Simulation summary

Formula; Space group; Functional; Volume [Å³ per atom]; lab value
LuSrLiN2; P3m1; DFT-r2SCAN; 15.3; -
NiCaGe; Pnma; DFT-PBEsol; 17.4; -
Al2Bi2SrO7; I4/mmm; DFT-r2SCAN; 11.7; -
FeCrAs4; P2/m; DFT-r2SCAN; 16.4; -
monoclinic NiP2; -; DFT-PBEsol; 14.2; volume = 14.50 Å³/atom (diffraction)
CuAl2P5; Pmn21; DFT-r2SCAN; 18.8; -
Mn4Se3S; P-43m; r2SCAN+rVV10; 23.6; -
CrBa2Se2Br2; I4/mmm; r2SCAN+rVV10; 30.5; -
NbP; I4_1md; r2SCAN+rVV10; 15.9; -
GaCuGeTe4; I-4; r2SCAN+rVV10; 29.3; -
Cu6NiH2; R-3m; DFT-r2SCAN; 9.4; -
MgB2O4; I-4; DFT-r2SCAN; 8.3; -
Ga5Zn6Y3; Immm; DFT-r2SCAN; 17.8; -
W2BaP2; Amm2; DFT-r2SCAN; 24.8; -
NbSrN2; P4/nmm; DFT-r2SCAN; 15.8; -
Rh2SrO4; P2_1/m; DFT-r2SCAN; 13.4; -
ZnTiF6; Fm-3m; DFT-r2SCAN; 14.6; -
Nd3NbO7; Cmc21; DFT-r2SCAN; 14.5; Nd3NbO7 (Cmcm): volume = 14.20 Å³/atom (diffraction)
PbTh; Fm-3m; r2SCAN+rVV10; 33.6; PbTh (I41/amd): volume = 29.15 Å³/atom (diffraction)
SnTiBa2O6; Fm-3m; DFT-HSE06; 13.3; -
tetragonal Lu2Ge2O7; -; DFT-r2SCAN; 12.6; volume = 12.43 Å³/atom (diffraction)
Y2Nd2Ba3O9; R32; DFT-r2SCAN; 17.9; -
LiSbSe2; C2/c; DFT-r2SCAN; 24.4; -
Cu3CsS3; P-62m; r2SCAN+rVV10; 31.1; -
GaPdZr; P-62m; DFT-r2SCAN; 17.4; -
PbSeO3; P21/m; DFT-HSE06; 16.4; volume = 15.93 Å³/atom (diffraction)
Mg5SrAs4; P-3m1; r2SCAN+rVV10; 22.9; -
CaBe2P2; P-3m1; r2SCAN+rVV10; 15.9; -
UCa3N4; I4/mmm; r2SCAN+rVV10; 14.6; -
AlZn; P6_3/mmc; DFT-r2SCAN; 15.2; -
LaBa2Te2I3; Pbam; DFT-r2SCAN; 41.9; -
ZnAuPm2; P4/mmm; DFT-r2SCAN; 24.4; -